Task: estimate the r2SCAN meta-GGA result for monoclinic LaLuSi2O7 (space group C2).
Answer: calculated largest energy gap near the Fermi level 5.333 eV and calculated gap between the highest occupied and lowest unoccupied levels 5.333 eV

Q: What does DFT (PBE) give for the (110) surface of cubic NiSi2 (space group Fm-3m) (3.8 Å slab)?
A: The vacuum work function is 4.51 eV.
Measurements on NiSi2 (Fm-3m) find a work function of 5.03 eV.

Q: What does r2SCAN meta-GGA give for a neutral Au vacancy in rhombohedral PdAu (space group R-3m) (supercell of 32 atoms) (remark: doubtful)?
A: The DOS within ~0.4 eV of EF is 0.638 states/eV per atom.

Q: What does DFT-LDA give for trigonal CaMg2Bi2 (space group P-3m1) (remark: doubtful: it includes the strain energy of another functional's geometry)?
A: The formation energy from the elements is -0.60 eV atom⁻¹.

Q: What does MACE-MPA-0 (machine-learned potential) give for monoclinic GaAlInP2As (space group Cm)?
A: The bulk modulus B0 is 73 GPa.

Q: What does SevenNet-0 (machine-learned potential) give for monoclinic LaTaO4?
A: The formation energy from the elements is -3.30 eV atom⁻¹.

Task: estimate the DFT-LDA result for a Mg atom occupying a Ti lattice site in Ti2PbC MAX phase (on 1 of 16 sublattice sites).
Answer: DOS within ~0.4 eV of EF 0.471 states/eV per atom

Q: What does MACE-MPA-0+D3(BJ) (machine-learned potential) give for a neutral Cd vacancy (site 1 of 2) in monoclinic PbCd2Zn3Se6 (space group Cm) (36-atom cell, chemical potentials of the pure elements)?
A: The E_form is 1.87 eV.

Task: estimate the SCAN result for the (101) surface of tetragonal TlSe (space group I4/mcm) (10.3 Å slab) (remark: doubtful: the cells may differ in a second way, such as a distortion that only some of them made, so their differences needn't come from the stated change).
Answer: EA 4.47 eV

Q: What does HSE06@PBE give for the (001) surface of Al2Si2O7 (space group C2/c) (4.4 Å film)?
A: The ionisation energy is 7.67 eV.

Q: What does DFT (PBEsol) give for monoclinic ordered Sc0.5In0.5N (space group C2/m)?
A: The cell volume per atom is 11.9 Å³/atom.

Q: What does r2SCAN meta-GGA give for rhombohedral LiBiO3 (space group R-3)?
A: The a-axis lattice constant is 5.457 Å and the c lattice constant is 14.46 Å.

Task: estimate the Stillinger-Weber (force field) result for orthorhombic Cd2HgZnS2Se2 (space group Aem2).
Answer: polycrystalline shear modulus in the Voigt-Reuss-Hill approximation 31.60 GPa, polycrystalline Young's modulus (Hill) 81.30 GPa, ω_max(Γ) of the simulation cell 419.2 1/cm, formation energy referenced to the Pmm2 phases of Cd3ZnS2Se2 and Hg3ZnS2Se2 -0.241 meV atom⁻¹, ν (Hill average) 0.286 and longitudinal wave velocity of the polycrystalline aggregate 4.225 km/s

Task: estimate the SevenNet-0 (machine-learned potential) result for orthorhombic K2PO3F (space group Pnma).
Answer: formation energy from the elements -2.45 eV atom⁻¹

Task: estimate the PBE+D3(BJ) result for trigonal HfSSe (space group P3m1).
Answer: a-axis lattice constant 3.661 Å and c lattice constant 23.64 Å

Task: estimate the SCAN result for a Cd atom occupying a Bi lattice site in a sheet of SnBiSbSe4 (on 1 of 4 sublattice sites) (remark: doubtful).
Answer: vacuum work function 5.71 eV

Q: What does DFT (PBEsol) give for the (11-20) surface of rhombohedral SrCu2Ga (space group R-3m) (6.3 Å slab)?
A: The DOS within ~0.2 eV of EF is 0.626 states/eV per atom.

Task: estimate the DFT (PBEsol) result for monoclinic Ga4Al2As5N (space group Pm).
Answer: cell volume per atom 20.2 Å³/atom

Task: estimate the HSE06@PBE result for the (11-20) surface of trigonal CdZnSSe (space group P3m1) (4.1 Å slab).
Answer: calculated Eg (direct) 3.455 eV
Experiment gives Cd0.5Zn0.5S0.5Se0.5 (wurtzite, P63mc) a band gap of 2.43 eV (film, 300 K, optical transmission).

Task: estimate the PBE+D2 result for the (001) surface of FeB-type TiSi (space group Pnma) (10.0 Å slab) (remark: doubtful: it includes the strain energy of another functional's geometry).
Answer: surface energy per unit area 2.85 J/m2

Task: estimate the r2SCAN meta-GGA result for the (010) surface of orthorhombic NiSb2 (space group Pnnm) (15.7 Å slab).
Answer: surface energy per unit area 0.84 J/m2

Q: What does DFT-LDA give for the (11-20) surface of hexagonal BaSi2 (space group P6/mmm) (8.1 Å slab)?
A: The vacuum work function is 3.42 eV.

Task: estimate the DFT (PBEsol) result for the (11-20) surface of MgZnO2 (space group P3m1) (8.2 Å film).
Answer: average distance from each atom to its closest neighbor 1.923 Å, film thickness (nucleus to nucleus) 6.579 Å and shortest interatomic distance d_min 1.867 Å

Q: What does PET-OMat-S (machine-learned potential) give for monoclinic CaLa5 (space group C2/m)?
A: The lowest zone-center optical phonon frequency (negative if imaginary) is 28.61 1/cm.